Within GGA-PBEsol, Ta$_{2}$Cr$_{3}$Ru (R$\bar{3}$m) is found to have an electronic density of states near the Fermi level (within about 0.2 eV) of 1.453 states/eV per atom.
Within TM, HfTi$_{2}$Te$_{6}$ (P$\bar{3}$1m) (-1.2% biaxial strain in the (0001) plane) (remark: doubtful: the average over energy may be far from the value at the Fermi level itself, and can even change the other way) is found to have an electronic density of states near the Fermi level (within about 0.2 eV) of 0.443 states/eV per atom.
Within r²SCAN+rVV10, Zr$_{4}$CdC$_{2}$As (P$\bar{6}$m2) is found to have an electronic density of states near the Fermi level (within about 0.2 eV) of 0.529 states/eV per atom.
Within mBEEF, NbMoAl$_{6}$ (P4/mmm) (-1.5% uniaxial strain along [001]) is found to have an electronic density of states near the Fermi level (within about 0.2 eV) of 0.450 states/eV per atom, an elastic strain energy of 2.718 meV atom⁻¹ and a uniaxial stress (+ tensile, − compressive) of -3.552 GPa.
MgIr$_{4}$Ga$_{3}$ (R$\bar{3}$m) (at 8 GPa) was studied in GGA-PBEsol, where its electronic density of states near the Fermi level (within about 0.2 eV) equals 0.143 states/eV per atom.
Within r²SCAN+rVV10, Zr$_{2}$WTe$_{6}$ (C2/m) is found to have an electronic density of states near the Fermi level (within about 0.2 eV) of 0.661 states/eV per atom.
PdIn (Pm$\bar{3}$m) (+3% biaxial strain in the (111) plane) was studied in LAK, where its electronic density of states near the Fermi level (within about 0.2 eV) equals 0.358 states/eV per atom and its mean biaxial stress (tension positive) equals 4.885 GPa.
Within r²SCAN, TbPtBi (F$\bar{4}$3m) is found to have an electronic density of states near the Fermi level (within about 0.2 eV) of 0.333 states/eV per atom, a mean Fermi velocity ⟨v$_{F}$⟩ of 0.492 10⁵ m/s, a spin polarization around the Fermi energy of -90.25 % and a highest spin moment of any atom of 5.857 Bohr magnetons.
Within DFT-LDA, Co$_{4}$PtNiAl$_{2}$ (Cmmm) is found to have an electronic density of states near the Fermi level (within about 0.2 eV) of 1.161 states/eV per atom, a spin polarization around the Fermi energy of -47.34 % and a highest spin moment of any atom of 1.135 Bohr magnetons.
Within HSE06+D3(BJ), NbF4 (I4/mmm) (+3% biaxial strain in the (001) plane) is found to have an electronic density of states near the Fermi level (within about 0.2 eV) of 0.293 states/eV per atom, an elastic strain energy of 23.16 meV atom⁻¹ and a mean biaxial stress (tension positive) of 8.476 GPa.
Within PBEsol+SOC, FeNiCu2 (I-4m2) is found to have an electronic density of states near the Fermi level (within about 0.2 eV) of 0.846 states/eV per atom, a highest spin moment of any atom of 2.715 Bohr magnetons and a maximum absolute m$_{orb}$ over all atomic sites of 0.071 Bohr magnetons.
LaFeIrGa$_{2}$ (I$\bar{4}$m2) (on the lattice of LaFeIrSi2) was studied in MS-PBEl, where its electronic density of states near the Fermi level (within about 0.2 eV) equals 0.627 states/eV per atom, its spin polarization around the Fermi energy equals -22.01 % and its highest spin moment of any atom equals 1.990 Bohr magnetons.
In the lab, CoPt (P4/mmm) shows an ordered moment of 1.7 μB (for Co, on a powder). CoPt (P$\bar{3}$m1) (+0.5% biaxial strain in the (0001) plane) was studied in DFT-LDA, where its electronic density of states near the Fermi level (within about 0.2 eV) equals 0.746 states/eV per atom, its mean Fermi velocity ⟨v$_{F}$⟩ equals 4.711 10⁵ m/s, its spin polarization around the Fermi energy equals -42.57 %, its highest spin moment of any atom equals 1.828 Bohr magnetons and its orbital magnetic moment of the most magnetic element equals 0.099 Bohr magnetons.
Within DFT-LDA, Pd3ZrSSe4 (P3m1) is found to have an electronic density of states near the Fermi level (within about 0.2 eV) of 0.599 states/eV per atom.
Sr$_{2}$PtNi$_{3}$ (R$\bar{3}$m) was studied in GGA-PBEsol, where its electronic density of states near the Fermi level (within about 0.2 eV) equals 0.847 states/eV per atom, its G$_{Hill}$ equals 41.63 GPa, its Young's modulus (Voigt–Reuss–Hill average) equals 109.8 GPa, its elastic stiffness constant C$_{11}$ equals 153.6 GPa, its elastic stiffness constant C$_{12}$ equals 70.79 GPa and its elastic stiffness constant C$_{13}$ equals 73.06 GPa.
Within r²SCAN, Ag$_{2}$Sb$_{2}$SeS$_{5}$ (Cm) (at 1.5 GPa) is found to have an electronic density of states near the Fermi level (within about 0.2 eV) of 0.478 states/eV per atom.
Hf$_{4}$AuGeC$_{2}$ (P$\bar{6}$m2) (-1.5% biaxial strain in the (0001) plane) was studied in r²SCAN, where its electronic density of states near the Fermi level (within about 0.2 eV) equals 0.435 states/eV per atom, its elastic strain energy equals 7.525 meV atom⁻¹ and its mean biaxial stress (tension positive) equals -5.041 GPa.
Rh$_{3}$Au (Pm$\bar{3}$m) was studied in GGA-PBEsol, where its electronic density of states near the Fermi level (within about 0.2 eV) equals 2.005 states/eV per atom, its mean Fermi velocity ⟨v$_{F}$⟩ equals 2.837 10⁵ m/s, its G$_{Hill}$ equals 98.15 GPa, its Young's modulus (Voigt–Reuss–Hill average) equals 261.2 GPa, its elastic stiffness constant C$_{11}$ equals 346.4 GPa and its elastic stiffness constant C$_{12}$ equals 212.6 GPa.
Ag$_{2}$CuIn (P4/mmm) was studied in GGA-PBEsol, where its electronic density of states near the Fermi level (within about 0.2 eV) equals 0.288 states/eV per atom.
L12 VPt$_{3}$ was studied in SOGGA, where its electronic density of states near the Fermi level (within about 0.2 eV) equals 1.052 states/eV per atom, its mean Fermi velocity ⟨v$_{F}$⟩ equals 2.524 10⁵ m/s, its spin polarization around the Fermi energy equals 73.71 %, its G$_{Hill}$ equals 130.7 GPa, its Young's modulus (Voigt–Reuss–Hill average) equals 340.2 GPa and its elastic stiffness constant C$_{11}$ equals 408.3 GPa.
Within MS0, Nb$_{8}$Fe (Fmmm) (at 4 GPa) is found to have an electronic density of states near the Fermi level (within about 0.2 eV) of 0.939 states/eV per atom.
Within DFT-LDA, NbW7 (P4/mmm) (at 16 GPa) is found to have an electronic density of states near the Fermi level (within about 0.2 eV) of 0.377 states/eV per atom.
ScFe3B2 (P6/mmm) was studied in WC, where its electronic density of states near the Fermi level (within about 0.2 eV) equals 0.794 states/eV per atom, its spin polarization around the Fermi energy equals -44.82 % and its highest spin moment of any atom equals 1.171 Bohr magnetons.
Within HSE, LaRuSi$_{2}$ (Cmcm) is found to have an electronic density of states near the Fermi level (within about 0.2 eV) of 0.324 states/eV per atom, a G$_{Hill}$ of 79.62 GPa, a Young's modulus (Voigt–Reuss–Hill average) of 195.8 GPa, a Poisson's ratio (Voigt–Reuss–Hill average) of 0.230, a longitudinal sound velocity v$_{l}$ (polycrystalline) of 5.914 km s⁻¹ and a speed of sound (shear waves, polycrystal) of 3.504 km s⁻¹.